According to MEAM (force field), aluminium nitride (AlN) [Fm$\bar{3}$m] (-3% strain along [110], no Poisson relaxation) has an energy relative to the unstrained structure of 15.67 meV atom⁻¹ and a uniaxial tensile stress (negative in compression) of -20.42 GPa.

At the DFT-PBEsol level, BaYb$_{2}$NiO$_{5}$ [Immm] (under uniaxial strain of -0.75% in the [001] direction) (remark: doubtful) shows a cell volume per atom of 13 A^3/atom. In experiments on unstrained BaYb2NiO5 (Immm), the volume is 13.11 Å³/atom (diffraction).

At the DFT-HSE06 level, C$_{14}$H$_{18}$Br$_{2}$At$_{2}$N$_{2}$ [P$\bar{1}$] (under uniaxial strain of -1.5% in the [100] direction) shows a calculated minimum vertical band gap of 3.556 eV.

At the DFT-PBEsol level, ScTi$_{3}$Bi$_{2}$P$_{2}$ [P$\bar{3}$m1] (ordering with P3m1 symmetry, 2% of pairs unlike) shows a cell volume per atom of 19 A^3/atom.

According to PBE0@PBE, GeSn$_{3}$O$_{8}$ [P2/m] has a calculated minimum vertical band gap of 3.409 eV.

At the DFT-r2SCAN level, chalcopyrite ZnGeP2 [I-42d] (-0.5% biaxial strain in the (110) plane) shows a cell volume per atom of 20 A^3/atom. Experimentally, unstrained ZnGeP2 (I-42d) has a volume of 20.05 Å³/atom (diffraction).

According to DFT-PBEsol, Ta2Mn3Al [P4/mmm] (-2.4% biaxial strain in the (110) plane) has a net magnetic moment μ of 0.3 μ_B/atom.

According to DFT-r2SCAN, PdAuIn [I4mm] (under uniaxial strain of -2.25% in the [001] direction) has a mean transverse normal strain of 1.157 %.

At the DFT-PBEsol level, CdMnS2 [Cm] (remark: doubtful) shows a hole conductivity effective mass (directional harmonic mean) of 0.860 m_0.

According to DFT-r2SCAN, RbKSc$_{2}$As$_{2}$O [I4mm] has a cell volume per atom of 24 A^3/atom.

According to DD-PBE0, Al$_{2}$SnO$_{5}$ [Pnnm] has a calculated band-gap energy of 5.7 eV.

At the DFT-r2SCAN level, Sr$_{2}$Zn$_{2}$As$_{3}$ [C2/m] (-3.6% (001) biaxial strain, out-of-plane dimension fixed) shows a mean nearest-neighbour (NN) spacing of 2.650 Å, a shortest center-to-vertex distance in the Sr coordination polyhedron of 2.996 Å and a distance from strontium to the furthest atom in its first coordination sphere of 3.390 Å.

According to DFT-PBEsol, Co$_{3}$PdNi$_{2}$ [P2/m] has a longitudinal wave velocity of the polycrystalline aggregate of 6.151 km/s, a shear sound speed (polycrystalline) of 3.352 km/s and a Θ$_{D}$ (elastic) of 497.0 K.

At the LAK level, CsAgS$_{3}$ [C2/c] shows a calculated band-gap energy of 1.9 eV.

According to PBEsol+DMFT, WNiP [P$\bar{6}$2m] (under uniaxial strain of -3.6% in the [0001] direction) has a largest persistent d-electron local moment in the paramagnet of 0.057 Bohr magnetons, an instantaneous d-shell moment (maximum over sites) of 0.986 Bohr magnetons and a QP mass enhancement of 1.085.

According to DFT-r2SCAN, Y$_{4}$Ag$_{3}$Hg [P4/mmm] has an electronic density of states near the Fermi level (within about 0.2 eV) of 0.616 states/eV per atom.